{"compound": "In3Ga3N4As2", "space_group": "P3m1", "system": "Co replacing Ga (Co_Ga) (site 2 of 3), 1/9 substitution", "method": "r2SCAN meta-GGA", "electronic DOS in a window of about ±0.4 eV centered on the Fermi energy [states/eV per atom]": 0.112, "electron spin polarization in an energy window around E_F [%]": -2.58, "net μ_spin per cell [μ_B]": 2.929, "largest local spin magnetic moment μ_spin [μ_B]": 2.505}
{"compound": "Sc3AsS2", "space_group": "P-3m1", "method": "DFT-LDA", "electronic DOS in a window of about ±0.2 eV centered on the Fermi energy [states/eV per atom]": 0.459}
{"compound": "VMnGa(100)", "space_group": "I4mm", "system": "11.8 Å thick film", "method": "GGA-PBEsol", "remark": "doubtful", "work function [eV]": 3.98}
{"compound": "ZrRhSn", "space_group": "P-62c", "system": "Bi replacing Sn (Bi_Sn), 1/12 substitution", "method": "GGA-PBEsol", "ΔE_sub [eV]": 0.94}
{"compound": "MoPd12", "space_group": "Im-3", "system": "neutral Mo on the Pd site (Mo_Pd), 26-atom simulation cell", "method": "vdW-DF-C09", "electronic DOS in a window of about ±0.4 eV centered on the Fermi energy [states/eV per atom]": 1.021}
{"compound": "Cr4InGeC2", "space_group": "P-6m2", "system": "Al replacing Ge (Al_Ge), 1/4 substitution", "method": "MS0", "remark": "doubtful: the cells may be in different spin or electronic states, so their differences needn't come from the stated change", "net μ_spin per cell [μ_B]": 20.74}
{"compound": "RhSn4", "space_group": "C2/m", "system": "neutral Rh-on-Sn antisite, 30-atom cell", "method": "r2SCAN meta-GGA", "electronic DOS in a window of about ±0.4 eV centered on the Fermi energy [states/eV per atom]": 0.415}
{"compound": "Ba2InGa3O8", "space_group": "R-3m", "method": "GGA-PBEsol", "hole effective mass m_h* harmonically averaged over directions [mₑ]": 2.811, "G_H [GPa]": 22.69, "E_Hill [GPa]": 64.26, "VRH Poisson's ratio": 0.416, "longitudinal wave velocity of the polycrystalline aggregate [km/s]": 5.065, "transverse sound velocity v_t of the polycrystalline aggregate [km/s]": 1.917}
{"compound": "KRb4AuO2Te", "space_group": "P4/mmm", "method": "OFR2", "average volume per atom [Å^3/atom]": 32.2}
{"compound": "Ta2SnO6(110)", "space_group": "C2/m", "system": "10.6 Å thick film", "method": "MACE-MPA-0 (machine-learned potential)", "γ_surf [J m⁻²]": 0.53}
{"compound": "Sc5Ru4Au(110)", "space_group": "P4/mmm", "system": "6.8 Å thick film", "method": "r2SCAN+SOC", "electronic DOS in a window of about ±0.2 eV centered on the Fermi energy [states/eV per atom]": 0.926}
{"compound": "KInS", "space_group": "Cmcm", "system": "Se replacing S (Se_S), 1/12 substitution", "method": "r2SCAN meta-GGA", "ΔE_sub [eV]": 0.17}
{"compound": "NbOBr2", "space_group": "C2", "system": "sheet, 1 layer", "method": "r2SCAN+D3(BJ)", "IP [eV]": 5.96}
{"compound": "Ca6TiO8", "space_group": "Fm-3m", "system": "neutral Ti on the Ca site (Ti_Ca), 30-atom simulation cell", "method": "HSE06 hybrid DFT", "theoretical E_LUMO − E_HOMO [eV]": 0.824, "net μ_spin per cell [μ_B]": 2, "largest local spin magnetic moment μ_spin [μ_B]": 0.919}
{"compound": "rock-salt ScS", "space_group": "Fm-3m", "system": "C replacing S (C_S), 1/16 substitution", "method": "DFT-LDA", "remark": "doubtful: it includes the strain energy of another functional's geometry", "ΔE_sub [eV]": 2.39}
{"compound": "MgCd4S3Te2(100)", "space_group": "I-4m2", "system": "8.6 Å thick film", "method": "r2SCAN meta-GGA", "theoretical minimum vertical band gap [eV]": 1.717}
{"compound": "Rb2TeBr4I2", "space_group": "I4/m", "system": "neutral I vacancy, 36-atom cell, from the pure elements", "method": "r2SCAN+rVV10", "formation energy E_f [eV]": 1.64}
{"compound": "InGaB2As4(010)", "space_group": "P1", "system": "7.4 Å thick film", "method": "HSE06 hybrid DFT", "average distance from each atom to its closest neighbor [Å]": 2.180, "separation of the film's two opposite outermost atomic planes [Å]": 6.269, "minimum nearest-neighbour distance [Å]": 2.010}
{"compound": "Al2Ti2GeO9", "space_group": "C2/m", "system": "neutral Li in an interstitial position (Li_i), 56-atom simulation cell", "method": "DSH", "theoretical largest energy gap near the Fermi level [eV]": 2.846, "theoretical E_LUMO − E_HOMO [eV]": 2.646, "net μ_spin per cell [μ_B]": 1, "largest local spin magnetic moment μ_spin [μ_B]": 0.432}
{"compound": "AlGa3S4Se2", "space_group": "Cm", "method": "PET-OMat-S (machine-learned potential)", "heat of formation [eV/atom]": -0.74}
{"compound": "Sc3SiSe2", "space_group": "Immm", "system": "S replacing Se (S_Se), 25% S-doped", "method": "WC", "electronic DOS in a window of about ±0.4 eV centered on the Fermi energy [states/eV per atom]": 0.355}
{"compound": "LaAuZnAs2", "space_group": "P3m1", "system": "neutral Zn vacancy (V_Zn), 45 atoms per supercell, pure elements as reference", "method": "r2SCAN+SOC", "remark": "doubtful: it includes the strain energy of another functional's geometry", "formation energy E_f [eV]": 0.77}
{"compound": "SnC2O4", "space_group": "C2/c", "system": "As replacing Sn (As_Sn), 1/6 substitution", "method": "rVV10", "net μ_spin per cell [μ_B]": 1, "largest local spin magnetic moment μ_spin [μ_B]": 0.051}
{"compound": "Sr4Ga2SiGeN2", "space_group": "Pm", "method": "r2SCAN meta-GGA", "G_H [GPa]": 36.99, "E_Hill [GPa]": 90.37, "enthalpy of mixing ΔH_mix from the P21/m end members Sr2GaGeN and Sr2GaSiN [meV atom⁻¹]": 0.175, "VRH Poisson's ratio": 0.221, "longitudinal wave velocity of the polycrystalline aggregate [km/s]": 4.841, "transverse sound velocity v_t of the polycrystalline aggregate [km/s]": 2.896}
{"compound": "Th3Sb4", "space_group": "I-43d", "system": "S replacing Sb (S_Sb), 1/16 substitution", "method": "PET-OMat-S (machine-learned potential)", "ΔE_sub [eV]": -1.26}
{"compound": "Mg4Sn3Ge3O16", "space_group": "P3m1", "system": "neutral Mg vacancy (V_Mg) (site 2 of 4), 26 atoms per supercell, pure elements as reference", "method": "SCAN", "remark": "doubtful: it includes the strain energy of another functional's geometry", "formation energy E_f [eV]": 10.61}
{"compound": "AgZn2AlO4", "space_group": "I-42m", "system": "Cl substituting for O, 1 in 20", "method": "GGA-PBEsol", "remark": "doubtful", "ΔE_sub [eV]": 2.00}
{"compound": "Pt2AuCu5", "space_group": "I4/mmm", "system": "Pd substituting for Cu (next to 8 Cu and 4 Pt), 1 in 20", "method": "HSE06 hybrid DFT", "ΔE_sub [eV]": -0.06}
{"compound": "Ag2GeS3", "space_group": "Cc", "system": "(010) surface, 18.1 Å film", "method": "HSEsol", "theoretical electronic band gap [eV]": 1.84, "lab value": "Ag2GeS3 (Cmc21): optical gap 2.04 eV (extrapolated as for an indirect gap, at an unstated temperature, by diffuse reflectance, on a polycrystalline sample)"}
{"compound": "BaC2(010)", "space_group": "C2/c", "system": "7.1 Å thick film", "method": "r2SCAN+rVV10+SOC", "remark": "doubtful: the cells may differ in a second way, such as a distortion that only some of them made, so their differences needn't come from the stated change", "γ_surf [J m⁻²]": 0.80}
{"compound": "SiGe", "space_group": "Cm", "system": "P replacing Si (P_Si) (next to 3 Ge and 1 Si), 1/18 substitution", "method": "GFN1-xTB (tight binding)", "theoretical largest energy gap near the Fermi level [eV]": 0.338, "theoretical E_LUMO − E_HOMO [eV]": 0.000, "lab value": "Si0.5Ge0.5 (alloy, amorphous): optical gap 1.45 eV (film, hydrogenated a-Si,Ge:H, about 50 at.% Ge, glow discharge, Tauc plot)"}
{"compound": "GaAl3N2P2", "space_group": "P3m1", "system": "(11-20) surface, 5.2 Å film", "method": "r2SCAN meta-GGA", "average distance from each atom to its closest neighbor [Å]": 2.024, "separation of the film's two opposite outermost atomic planes [Å]": 4.374, "minimum nearest-neighbour distance [Å]": 1.796}